Simulation summary

Cd3Hg2S3Se2 [R3m] was studied in HSE06, where its calculated band gap Eg equals 0.80 eV.

TaNb2Pt3 [No. 123] was studied in MACE-MPA-0 (machine-learned potential), where its elastic stiffness coefficient c44 equals 129.4 GPa, its VRH Poisson's ratio equals 0.307, its aggregate compressional wave velocity VP equals 4.967 km/s, its transverse elastic wave velocity in the polycrystal equals 2.622 km/s and its elastic Debye temperature θD equals 343.2 K.

Within PET-OMat-S (machine-learned potential), TaRu5Si4 [No. 123] is found to have a minimum optical phonon frequency ω_min at the Γ point (imaginary modes negative) of 39.77 cm⁻¹.

BaZnO2 [P3121] (-2.4% uniaxial strain along [0001]) was studied in r2SCAN+SOC, where its strain energy per atom equals 2.778 meV atom⁻¹ and its longitudinal stress in uniaxial tension (+) or compression (−) equals -2.211 GPa.

Within r2SCAN, Cs2AuAlH6 [No. 8] is found to have a calculated band gap Eg of 4.26 eV.

InGa2N2As [P3m1] (at 15 GPa) was studied in r2SCAN+D4, where its electronic DOS in a window of about ±0.2 eV centered on the Fermi energy equals 0.067 states/eV per atom.

KInAg2F4 [No. 6] was studied in r2SCAN, where its mean atomic volume equals 16.4 A^3/atom.

In3Al4P7 [No. 160] (constrained to the In3Al4As7 lattice) was studied in HSE12s+SOC, where its calculated smallest direct gap equals 1.828 eV.

ordered In0.5Al0.5N [No. 156] was studied in ωB97X, where its calculated smallest direct gap equals 6.984 eV. When In0.5Al0.5N (alloy, wurtzite, P63mc) is measured, the optical gap is 2.56 eV (film, sputtered on sapphire, degenerate n-type 10^20-10^21 cm-3, Burstein-Moss shifted).

MgHg2Se2Te [No. 44] was studied in PET-OMat-S (machine-learned potential), where its incompressibility equals 38 GPa.

LiPtIn2 [Fm-3m] was studied in PBEsol, where its mean atomic volume equals 17.3 A^3/atom.

ZnSiN2 [I-42d] (+2% biaxial strain in the (110) plane) was studied in HISS, where its mean atomic volume equals 10.4 A^3/atom.

Within r2SCAN+SOC, AlB3N2As2 [No. 35] is found to have an E_f of 0.00 eV atom⁻¹.

ordered Ga0.75Al0.25As0.5Sb0.5 [No. 25] (biaxially strained by -0.8% in the (100) plane) was studied in HSE06, where its calculated smallest direct gap equals 0.824 eV, its strain energy per atom equals 1.426 meV atom⁻¹ and its average in-plane stress (tensile positive) equals -1.111 GPa.

Na3TeF [No. 221] was studied in r2SCAN+D4, where its mean atomic volume equals 20.2 A^3/atom.

Within r2SCAN, FeGa2Se4 [No. 111] (remark: not the ground state) is found to have a magnetization M of 0.57 μB/atom.

ordered CdS0.8Se0.2 [No. 160] was studied in PET-OMat-S (machine-learned potential), where its minimum optical phonon frequency ω_min at the Γ point (imaginary modes negative) equals 27.42 cm⁻¹.

Within PBEsol, VTi3C4 [I4/mmm] is found to have a bulk resistivity at room temperature of 25.8 uOhm cm.

Within PBEsol, BeZnS2 [No. 26] is found to have a static εr of 8.2.

Sr2Ca2Bi2S [No. 139] was studied in PET-MAD-S 1.6 (machine-learned potential), where its elastic stiffness coefficient c44 equals 21.54 GPa, its VRH Poisson's ratio equals 0.196, its aggregate compressional wave velocity VP equals 3.801 km/s, its transverse elastic wave velocity in the polycrystal equals 2.338 km/s and its elastic Debye temperature θD equals 236.1 K.

Within r2SCAN+D4, La4O [No. 221] is found to have a calculated band gap Eg of 0.00 eV.

Ba3Sc2Cu2O5Se2 [No. 139] (constrained to the Ba3Sc2Cu2O5S2 lattice) was studied in SevenNet-0 (machine-learned potential), where its minimum optical phonon frequency ω_min at the Γ point (imaginary modes negative) equals 44.26 cm⁻¹.

B4N2PAs [R3m] (+2.4% uniaxial strain along [11-20]) was studied in HSE06, where its calculated band gap Eg equals 0.59 eV.

Within r2SCAN, Co2NiAl3 [No. 12] (biaxially strained by -3% in the (001) plane) is found to have a mean atomic volume of 11.5 A^3/atom.

LaScNiCu [No. 38] was studied in r2SCAN, where its E_f equals -0.24 eV atom⁻¹.

Within rVV10, TaSnSSe3 [No. 156] is found to have an electronic DOS in a window of about ±0.2 eV centered on the Fermi energy of 0.614 states/eV per atom.

Ba2SrMgS4 [No. 10] was studied in PBEsol, where its minimum optical phonon frequency ω_min at the Γ point (imaginary modes negative) equals 46.00 cm⁻¹, its average electronic part of the relative permittivity equals 5.366 and its long-wavelength index of refraction (isotropic average) equals 2.316.

Within PBEsol, WV3N4 [No. 156] is found to have a volumetric mass density of 7.603 g cm⁻³, a mean distance to the closest neighbouring atom of 1.873 Å, an a-axis length of 2.984 Å, a lattice parameter c of 11.12 Å and a mean distance between the vanadium site and the 4 closest atoms of 1.892 Å.

SrCuGe [No. 194] (biaxially strained by +1.6% in the (11-20) plane) was studied in PBEsol, where its electronic DOS in a window of about ±0.2 eV centered on the Fermi energy equals 0.742 states/eV per atom, its strain energy per atom equals 3.027 meV atom⁻¹ and its average in-plane stress (tensile positive) equals 1.385 GPa.

cesium hexafluoroarsenate [No. 166] was studied in WC, where its calculated band gap Eg equals 4.80 eV.

Tl2AsF5 [No. 107] was studied in r2SCAN, where its hole eff. mass (directional harmonic avg.) equals 4.189 m_0.

Within vdW-DF-C09, SrSi2-type barium disilicide is found to have a mean atomic volume of 25.1 A^3/atom. In experiments on BaSi2 (P-3m1), the volume is 25.20 Å³/atom (diffraction).